{"formula": "TaReB", "sg": "Pmma", "case": "(101)-oriented surface", "xc": "DFT (r2SCAN)", "specific surface energy [J m⁻²]": 3.70}
{"formula": "AlCr(BO3)2", "sg": "C2/m", "case": "(20-1)-oriented surface", "xc": "DFT (r2SCAN)", "remark": "may be polar", "specific surface energy [J m⁻²]": 1.99}
{"formula": "Ba3SnS", "sg": "Pnma", "xc": "r2SCAN+rVV10", "average volume per atom [Å^3/atom]": 41.4}
{"formula": "ordered Hg0.25Zn0.75S", "sg": "P-43m", "case": "carriers: electrons", "xc": "PBEsol, with HSE06's band energies", "best-axis electron mobility from a full-matrix-element calculation [cm2/V·s]": 410, "electron weighted mobility μw (mobility × DOS mass^(3/2)) [cm2/V·s]": 31, "electron transport lifetime τtr [fs]": 44, "absolute value of the Seebeck coefficient S at n = 10¹⁸ cm⁻³ (n-type, same model) [μV/K]": 240, "share of electron resistivity from LA and TA phonon scattering (nearest 5%) [%]": 0.00, "electron density-of-states effective mass (HSE06) [m0]": 0.18}
{"formula": "AgZn4Pd2AuO8", "sg": "Pmmm", "case": "temperature: 300", "xc": "Boltzmann equation in PET-MAD, on a structure that the potential relaxed and DFT didn't", "mean lattice thermal conductivity κL at 300 K (BTE, machine learning potential) [W/(m·K)]": 9.68, "MLIP-BTE lattice thermal conductivity κL in the best-conducting direction at 300 K [W/(m·K)]": 17.98, "lattice contribution to the thermal conductivity at 300 K, minimized over direction (Boltzmann equation, ML interatomic potential) [W/(m·K)]": 4.74, "κL,max/κL,min at 300 K (MLIP, BTE)": 3.79, "orientation-averaged phonon thermal conductivity at 300 K excluding phonon-isotope scattering (BTE with MLIP force constants) [W/(m·K)]": 10.14, "mean relative phonon linewidth at 300 K (BTE, machine-learning potential) [%]": 1.31}
{"formula": "Y2W3O12", "sg": "P21/c", "case": "temperature: 300", "xc": "Boltzmann equation in r2SCAN", "average lattice thermal conductivity at 300 K from the Boltzmann transport equation with r2SCAN [W/(m·K)]": 0.89, "lowest directional κL at 300 K (r2SCAN, phonon BTE) [W/(m·K)]": 0.79, "mean relative phonon linewidth at 300 K (r2SCAN) [%]": 4.4, "relative coherence contribution to the lattice thermal conductivity at 300 K (BTE, r2SCAN) [%]": 65.00}
{"formula": "InSnSiAs", "sg": "R3m", "case": "(01-12)-oriented surface", "xc": "r2SCAN+rVV10", "remark": "may be polar", "specific surface energy [J m⁻²]": 0.96}
{"formula": "Ca8Pd", "sg": "Fm-3m", "xc": "DFT (r2SCAN)", "lowest plasma energy ħω_p over all polarisations [eV]": 3.44, "second-largest principal plasma energy ħω_p as a fraction of the largest": 1, "α_sol (flat surface) [%]": 25, "daylight transmittance at a film thickness of 10 nm [%]": 65, "localised surface plasmon Q factor (−ε1/ε2) for 633 nm light": 2.15, "reflectance at 633 nm [%]": 78}
{"formula": "Sr(IO3)2", "sg": "P21", "xc": "r2SCAN+rVV10", "net magnetization [Bohr magnetons per atom]": 0.00}
{"formula": "Be3AlAsTe3", "sg": "Pmn21", "xc": "HSEsol", "formation enthalpy [eV per atom]": -0.47}
{"formula": "CuGaSe2", "sg": "P-4m2", "case": "temperature: 300", "xc": "Boltzmann equation in PET-MAD, on a structure that the potential relaxed and DFT didn't", "coherence fraction κC/κL at 300 K (MLIP, BTE) [%]": 1.05, "4ph share of the total scattering rate of heat-carrying phonons at 300 K (phonon BTE with an ML potential) [%]": 14.8, "κ-weighted median phonon MFP (MLIP, BTE, 300 K) [nm]": 140.8, "κ_lat (a axis, 300 K, MLIP-BTE) [W/(m·K)]": 7.61, "κ_lat along the b axis at 300 K from the phonon Boltzmann equation with a machine-learned potential [W/(m·K)]": 7.61, "κL,c(300 K) from MLIP + phonon BTE [W/(m·K)]": 6.56}
{"formula": "NaGeB6", "sg": "Cmce", "xc": "MPB, on r2SCAN with the gap of HSE06", "shortest wavelength with anomalous dispersion in a waveguide [nm]": 555}
{"formula": "Zn2MnS3", "sg": "Imm2", "case": "temperature: 300", "xc": "DFT (r2SCAN)", "4ph scattering rate Γ_4ph normalised by the total rate for heat-carrying modes at 300 K (BTE with r2SCAN force constants) [%]": 21.5, "phonon mean free path at 50% cumulative lattice thermal conductivity at 300 K (BTE, r2SCAN) [nm]": 282.8, "relative increase in r²SCAN κ_lat at T = 300 K on removing phonon-isotope scattering [%]": 6.1}
{"formula": "Mg4B2O3", "sg": "P-3m1", "xc": "DFT (r2SCAN)", "formation enthalpy [eV per atom]": -1.99}
{"formula": "BaTeO3", "sg": "P41", "xc": "DFT (r2SCAN)", "average volume per atom [Å^3/atom]": 18.8, "experiment": "BaTeO3 (P21/m): volume 18.76 Å³/atom (diffraction)"}
{"formula": "MnFeSi2", "sg": "P21", "case": "double counting: fixed, bands: r2scan, kelvin: 600", "xc": "r2SCAN+DMFT at 600 K with a fixed double counting, paramagnetic, with an assumed rate for phonons", "DMFT resistivity at 600 K [uOhm cm]": 257}